{"formula": "AlGa2InO6", "sg": "R3, No. 146", "xc": "PBE0@PBE", "computed E_g^dir [eV]": 5.257}
{"formula": "Al4ZnAg2Pd", "sg": "Amm2, No. 38", "case": "+0.8% equibiaxial strain in (010)", "xc": "WC", "average DOS within approximately ±0.2 eV of the Fermi level [states/eV per atom]": 0.256, "⟨σ_∥⟩ (tension positive) [GPa]": 1.193}
{"formula": "RhMo", "sg": "P4/mmm, No. 123", "xc": "r2SCAN", "volume per atom [Å3/atom]": 14.5}
{"formula": "NbRuS4", "sg": "P-6m2, No. 187", "xc": "rVV10", "lowest optical phonon frequency at Γ (imaginary shown as negative) [cm⁻¹]": 24.08}
{"formula": "Sn3BrI5", "sg": "P3m1, No. 156", "case": "with the lattice vectors of Ge3BrI5", "xc": "rVV10", "polycrystalline shear modulus in the Voigt-Reuss-Hill approximation [GPa]": 10.64, "aggregate Young's modulus Y (VRH) [GPa]": 28.88, "elastic stiffness coefficient c11 [GPa]": 41.90, "elastic stiffness coefficient c12 [GPa]": 26.82, "elastic stiffness coefficient c13 [GPa]": 28.92}
{"formula": "Sn12GdNa10", "sg": "I-43m, No. 217", "xc": "PBE+U", "magnetization M [μB per atom]": 0.31}
{"formula": "ordered Sn0.125Si0.375Ge0.5", "sg": "Amm2, No. 38", "case": "-3% biaxial (001) strain at constant perpendicular cell length", "xc": "GFN1-xTB (tight binding)", "remark": "without LO-TO splitting", "highest-frequency Γ mode without LO–TO splitting [cm⁻¹]": 378}
{"formula": "ordered HfS0.5Se1.5", "sg": "P3m1, No. 156", "xc": "PBE+D3(BJ)", "computed band gap [eV]": 0.29, "experiment": "HfS0.5Se1.5 (alloy, P-3m1): band gap = 1.35 eV (300 K, optical absorption edge)"}